[DFT-LDA] rhombohedral InScO₃ (No. 155): m_e* = 0.35 m₀
[SevenNet-0 (machine-learned potential)] CoPtAl2 (P4/mmm): lowest q = 0 optical phonon frequency ν_opt (minus sign if imaginary) = 45.63 cm⁻¹
[MACE-MPA-0 (machine-learned potential)] monoclinic ZrNb₂MoN₄ (No. 10), uniaxial [010] strain of -1.6%: strain-induced change in total energy = 3.569 meV atom⁻¹, uniaxial stress (tension positive) = -6.566 GPa
[RPBE+U] BaSrTi2O6 (P4/mmm): theoretical minimum vertical band gap = 2.487 eV; vs expt.: BaSrTi2O6 (alloy, Pm-3m): smallest direct gap = 3.96 eV (film, optical transmittance)
[DFT (PBEsol)] orthorhombic PbBi₂RuO₆ (No. 25): volume = 16.2 Å3/atom
[r2SCAN meta-GGA] orthorhombic In₂AlNAs₂ (No. 44): average DOS within approximately ±0.2 eV of the Fermi level = 0.046 states/eV per atom
[r2SCAN meta-GGA] EuCd2PSb (P3m1): maximum spin magnetic moment on a single atom = 6.532 Bohr magnetons
[PBE+D3(BJ)] tetragonal CsRbFCl (No. 99), uniaxial [110] strain of +0.5%: theoretical minimum vertical band gap = 4.821 eV